We ran GW (G0W0 from PBE) on trigonal AlBN₂ (P3m1) ((0001) in-plane biaxial strain of -2.4%) and found that its calculated band gap is 5.22 eV. When RhCuAl4 (I422) is calculated with PBE, the density of states within about 0.2 eV of the Fermi level is 0.385 states/eV per atom. We ran revTPSS on tetragonal GeZrN₂ (P4/mmm) and found that its volume is 12.0 Å³ per atom. When tetragonal potassium lanthanum magnesium oxide (KLaMg₂O₄) (P4/mmm) ((001) in-plane biaxial strain of +1.5%) is calculated with PBEsol, the strain normal to the (001) plane is -0.543 %. When orthorhombic MnFe₂Ni₃ intermetallic (Pmmm) ((100) in-plane biaxial strain of -2.4%) is calculated with MEAM (force field), the volume is 11.3 Å³ per atom. When cubic ruthenium germanide (RuGe) (Pm-3m) is calculated with LDA, the volume is 13.2 Å³ per atom. Experiment gives unstrained CuGaSe2 (I-42d) a band gap of 1.68 eV (bulk). We ran PBEsol on CuGaSe2 (Pmn21) (+1% biaxial strain in the (100) plane) and found that its calculated band gap is 0.00 eV. We ran PBE on rhombohedral ordered Ge₀.₂Si₀.₈ (R-3m) ((0001) in-plane biaxial strain of -1%) and found that its volume is 20.7 Å³ per atom. When PtAs (P63/mmc) is calculated with vdW-DF2, the energy of formation is -0.07 eV per atom. When Pb3CdSe4 (R-3m) is calculated with PBEsol, the volume is 26.8 Å³ per atom. We ran PBE0 on NbVS5 (Pmn21) and found that its calculated band gap is 2.25 eV. When TiGeSiO6 (P2) (-1% uniaxial strain along [010]) is calculated with r²SCAN, the volume is 16.6 Å³ per atom. When Au6CTe (P-6m2) is calculated with PBE, the volume is 20.0 Å³ per atom. When rhombohedral CdPbSSe (R3m) (at 1 GPa) is calculated with r²SCAN+D3(BJ), the mean electron mass is 0.22 electron masses. When rhombohedral PtNiCu₂ intermetallic (R3m) is calculated with PBEsol, the energy of formation is -0.01 eV per atom. We ran LDA on cubic MnAu intermetallic (Pm-3m) (remark: not the ground state) and found that its volume is 15.1 Å³ per atom. When monoclinic MnFe₂CoNi₈ intermetallic (C2/m) (under uniaxial strain of +2% in the [100] direction) is calculated with PBE, the volume is 11.3 Å³ per atom. In experiments on unstrained MgSiN2 (wurtzite-type superstructure, orthorhombic, Pna21), the band gap is 5.6 eV (powder, X-ray absorption and emission spectroscopy). We ran HSE06@PBE on chalcopyrite MgSiN₂ (I-42d) (under uniaxial strain of +2% in the [110] direction) and found that its calculated band gap is 4.84 eV. We ran PET-MAD-S 1.6 (machine-learned potential) on Cu2O (Pn-3m) (+1.6% biaxial strain in the (110) plane) and found that its lowest optical phonon at the zone centre (negative if imaginary) is 60.70 cm⁻¹. When simple cubic Bi (Pm-3m) is calculated with r²SCAN, the density of states within about 0.2 eV of the Fermi level is 0.534 states/eV per atom and the mean Fermi velocity is 17.61 10⁵ m/s. We ran HSE06@PBE on rhombohedral NbTaLiNaO₆ (R3) ((0001) in-plane biaxial strain of -0.8%) and found that its calculated smallest direct gap is 5.175 eV. We ran PBE on defect chalcopyrite Al₂ZnSe₄ and found that its elastic constant C33 is 60.73 GPa, its elastic constant C44 is 33.56 GPa, its Poisson's ratio (Hill average) is 0.238, its longitudinal speed of sound in a polycrystal is 4.116 km/s, its transverse speed of sound in a polycrystal is 2.412 km/s and its elastic Debye temperature is 272.8 K. When NaLi2Sc3N3Cl3 (Cm) (-1.2% biaxial strain in the (010) plane) is calculated with PET-OMat-S (machine-learned potential), the volume is 15.0 Å³ per atom. We ran HSE06@PBE on monoclinic gallium aluminum selenide (GaAlSe₃) (Cm) and found that its calculated band gap is 1.35 eV.